Computed values

sillimanite (Al2SiO5) (Pnma), +2% uniaxial strain along [001], other dimensions held / PET-MAD-S 1.6 (machine-learned potential) / strain-induced change in total energy 3.745 meV/atom / uniaxial stress σ (positive in tension) 5.724 GPa
monoclinic ScGa2Y3N6 (Cm, No. 8), lattice fixed to that of ScGa2In3N6 / GGA-PBEsol / lowest zone-centre optic mode frequency (negative when imaginary) 66.25 cm-1 / average high-frequency dielectric constant 6.719
h-magnesium monoxide, biaxially strained by -2.4% in the (11-20) plane, cell otherwise fixed / GGA-PBE / calculated VBM–CBM gap 3.54 eV [lab value: unstrained MgO (Fm-3m): band gap = 7.77 eV (reflectance)]
cubic Nb3Sn (niobium stannide) (Pm-3m, No. 221), at a pressure of 6 GPa / GGA-PBE / DOS near EF (about ±0.2 eV) 0.997 states/eV per atom / avg. Fermi velocity vF 3.093 10⁵ m/s
Cr2Ni3O8 (Cmce) / r²SCAN / largest single-site spin moment (m_max) 1.590 μ_B
rhombohedral InAl3O6 (R3, No. 146) / GGA-PBEsol / cell volume per atom 9.5 Å³/atom
monoclinic AuCr2GaO4 (C2/m, No. 12), biaxially strained by +2% in the (001) plane, cell otherwise fixed / GGA-PBEsol (remark: not the ground state) / average nearest-neighbour interatomic distance 2.017 Å / shortest O nearest-neighbour distance 1.956 Å / maximum distance from O to its first-shell neighbors 2.190 Å
TlBiS2 (R-3m), -3.6% uniaxial strain along [11-20], other dimensions held / PET-OMat-S (machine-learned potential) (remark: without LO-TO splitting) / top zone-centre optical mode 245 cm-1
trigonal CdHgZnSe3 (P3m1, No. 156) / MACE-MPA-0 (machine-learned potential) / cell volume per atom 28.2 Å³/atom
MoS2 (molybdenum(IV) sulfide), 2D sheet / r²SCAN / in-plane ⟨Y2D⟩ 132.3 N/m
rhombohedral PdHfO3 (R-3, No. 148), uniaxial strain ∥ [0001]: +3% / PET-OMAD-S (machine-learned potential) / strain-induced change in total energy 3.159 meV/atom / uniaxial stress σ (positive in tension) 2.798 GPa
CdZnF4, 2D sheet / GGA-PBEsol / average nearest-neighbour interatomic distance 2.079 Å / geometric thickness (center to center of the outermost atoms) 2.023 Å / a 3.275 Å / unit-cell parameter b 5.732 Å / average F-site bond length (3 nearest neighbors) 2.148 Å
WMo3S8 (Cm) / PET-OMat-S+D3(BJ) (machine-learned potential) / lowest zone-centre optic mode frequency (negative when imaginary) 26.11 cm-1
rhombohedral YSc3InN5 (R3m, No. 160) / GGA-PBEsol / conduction-band effective mass 0.36 m_e
Mg2CdZnS4 (P4mm), at 4.5 GPa / GGA-PBEsol / a 3.627 Å / unit cell dimension c 10.26 Å / theoretical density 4.363 g/cm³ / average nearest-neighbour interatomic distance 2.515 Å / shortest Zn nearest-neighbour distance 2.469 Å / maximum distance from Zn to its first-shell neighbors 2.565 Å
orthorhombic Si7C3 (Imm2, No. 44), at a pressure of 8 GPa / DFT-LDA / DOS near EF (about ±0.2 eV) 0.224 states/eV per atom